{"formula": "Sr2HfSnO6", "sg": "P4/mmm", "case": "started as P4/mmm", "xc": "DFT (PBE)", "calculated smallest direct gap [eV]": 3.134}
{"formula": "CrNbO₂S₂", "sg": "Cmmm, No. 65", "xc": "DFT (PBE)", "density of states within about 0.2 eV of the Fermi level [states/eV per atom]": 0.396, "spin polarisation near the Fermi level [%]": 43.18, "largest spin moment on one atom [μB]": 2.647}
{"formula": "hafnium platinum selenide HfPtSe₄", "sg": "C2/m, No. 12", "xc": "r2SCAN+D3(BJ)", "shortest distance from Se to its first shell of neighbours [Å]": 2.540, "longest distance from Se to its first shell of neighbours [Å]": 2.665}
{"formula": "fluorite MgF2", "sg": "Fm-3m", "case": "-3% uniaxial strain along [110], other dimensions held", "xc": "DFT (PBE)", "mean electron mass [electron masses]": 0.50}
{"formula": "PdAg7", "sg": "Pmm2", "xc": "MACE-MPA-0 (machine-learned potential)", "volume [Å³ per atom]": 18}
{"formula": "yttrium scandium gallium nitride YScGaN₃", "sg": "P3m1, No. 156", "case": "+1.5% biaxial strain in the (0001) plane", "xc": "WC", "mean electron mass [electron masses]": 0.36}
{"formula": "BiTeCl", "sg": "P6₃mc, No. 186", "case": "+3% biaxial strain in the (0001) plane", "xc": "HSE06@PBE", "calculated smallest direct gap [eV]": 1.451, "experimental value": "unstrained BiTeCl (polar hexagonal layered, P63mc): band gap = 0.7 eV (optical spectroscopy)"}
{"formula": "AgCuAl₂ intermetallic", "sg": "Pmm2, No. 25", "xc": "DFT (PBE)", "lowest optical phonon at the zone centre (negative if imaginary) [cm⁻¹]": 88.90}
{"formula": "CuAsF₄", "sg": "Cmmm, No. 65", "case": "at 8 GPa", "xc": "DFT (PBE)", "remark": "doubtful", "density of states within about 0.2 eV of the Fermi level [states/eV per atom]": 0.447}
{"formula": "indium gallium aluminum antimonide In₃Ga₂AlSb₆", "sg": "Cm, No. 8", "xc": "PET-MAD-S 1.6 (machine-learned potential)", "energy of formation [eV per atom]": -0.2}
{"formula": "yttrium scandium gallium nitride YSc₄GaN₆", "sg": "Cm, No. 8", "xc": "SevenNet-0+D3(BJ) (machine-learned potential)", "bulk modulus [GPa]": 210}
{"formula": "CaPd2As2", "sg": "I4/mmm", "case": "+3% biaxial strain in the (001) plane", "xc": "r2SCAN meta-GGA", "lowest optical phonon at the zone centre (negative if imaginary) [cm⁻¹]": -27.86}
{"formula": "orthorhombic PbCl₂", "case": "+1.5% biaxial strain in the (010) plane", "xc": "r2SCAN meta-GGA", "lattice constant a [Å]": 7.774, "lattice constant b [Å]": 4.487, "lattice constant c [Å]": 9.301, "density [g/cm³]": 5.693, "mean distance to the nearest neighbour [Å]": 2.852, "shortest distance from Cl to its first shell of neighbours [Å]": 2.832, "experimental value": "PbCl2 (Pnma): a = 7.605 Å (compiled crystal data, on the paper's own axes); unstrained PbCl2 (cotunnite, Pnma): density = 5.8 g/cm³ (298 K)"}
{"formula": "ScSbSe₂Te", "sg": "R3m, No. 160", "xc": "LDA (VWN)", "mean electron mass [electron masses]": 1.30}
{"formula": "Ni₃Ru₂Al₃ intermetallic", "sg": "Pmm2, No. 25", "xc": "PET-OMat-S (machine-learned potential)", "shear modulus (Hill average) [GPa]": 60.48, "Young's modulus (Hill average) [GPa]": 163.6, "Poisson's ratio (Hill average)": 0.352, "longitudinal speed of sound in a polycrystal [km/s]": 5.921, "transverse speed of sound in a polycrystal [km/s]": 2.830, "elastic Debye temperature [K]": 407.0}
{"formula": "Co2PAs", "sg": "P-6m2", "xc": "PET-OMat-S (machine-learned potential)", "remark": "without LO-TO splitting", "top optical phonon [cm⁻¹]": 321}
{"formula": "Si₃C₂Ge", "sg": "P3m1, No. 156", "xc": "DFT (PBE)", "lattice constant a [Å]": 3.254, "lattice constant c [Å]": 8.674, "density [g/cm³]": 3.776, "mean distance to the nearest neighbour [Å]": 1.980}
{"formula": "LaScO3", "sg": "C2/m", "xc": "MACE-MPA-0 (machine-learned potential)", "remark": "without LO-TO splitting", "top optical phonon [cm⁻¹]": 566}
{"formula": "vanadium platinum telluride VPtTe₄", "sg": "P2/m, No. 10", "xc": "PBE+D3(BJ)", "net moment [μB per atom]": 0.3}
{"formula": "rock-salt TiN", "xc": "r2SCAN meta-GGA", "volume [Å³ per atom]": 10, "experimental value": "volume = 9.49 Å³/atom (diffraction)"}
{"formula": "Zn₂SnGeO₆", "sg": "R3, No. 146", "case": "+2.4% biaxial strain in the (0001) plane, other dimensions held", "xc": "rigid-ion Morse (force field)", "energy relative to the unstrained cell [meV/atom]": 16.28, "mean in-plane stress, positive in tension [GPa]": 9.814}
{"formula": "Ti₂NbW₃Al₁₀ intermetallic", "sg": "P4mm, No. 99", "xc": "rSCAN", "remark": "doubtful: it includes the strain energy of another functional's geometry", "energy of formation [eV per atom]": -0.3}
{"formula": "α-HgS", "xc": "DFT-LDA", "hole mass (harmonic mean over directions) [m_e]": 1.200, "shear modulus (Hill average) [GPa]": 18.66, "Young's modulus (Hill average) [GPa]": 48.36, "elastic constant C11 [GPa]": 60.48, "elastic constant C12 [GPa]": 20.52, "experimental value": "C11 = 35 GPa (α, 300 K), C12 = 7.02 GPa (α (cinnabar), single crystal, constant electric field)"}
{"formula": "Na4TeO5", "sg": "P-1", "xc": "DFT (PBE)", "remark": "doubtful", "hole mass (harmonic mean over directions) [m_e]": 7.967}